Crystal; Symmetry; System; lab value; Method; Remark; Result
rhombohedral Sc4Zn3Al (11-20) surface; R-3m; 4.7 Å thick film; -; HSE; -; calculated band gap 0.00 eV
tetragonal AgCu2I4; I-4; bromine-for-iodine substitution, 1 out of 20; -; r²SCAN; -; substitution energy E_sub -0.23 eV
K3WS4; I-43m; -; -; r2SCAN-L; doubtful: it includes the strain energy of another functional's geometry; E_f -1.11 eV atom⁻¹
tetragonal hafnium germanate; I41/amd; -; HfGeO4 (I41/a): volume = 10.34 Å³/atom (diffraction); revTPSS; -; cell volume per atom 11.6 Å3/atom
monoclinic Hg3Zn3SeTe5; Pm; copper-for-mercury substitution (site 3 of 3), 1 out of 6; -; HSE; doubtful: it includes the strain energy of another functional's geometry; substitution energy E_sub 0.61 eV
half-Heusler NbIrGe; F-43m; neutral Ge vacancy, 48-atom cell; -; r²SCAN; -; "average outward breathing displacement of the defect's nearest neighbours 0.008 Å; displacement d_max of the most displaced host atom 0.048 Å"
monoclinic ordered Mg0.125Cd0.125Hg0.5Zn0.25Te; Cm; -; -; PET-MAD-S 1.6 (machine-learned potential); -; cell volume per atom 33.5 Å3/atom
PtAu4Ag; Cmmm; neutral Pt vacancy, 36-atom cell; -; mBEEF; -; density of states within about 0.4 eV of the Fermi energy 0.305 states/eV per atom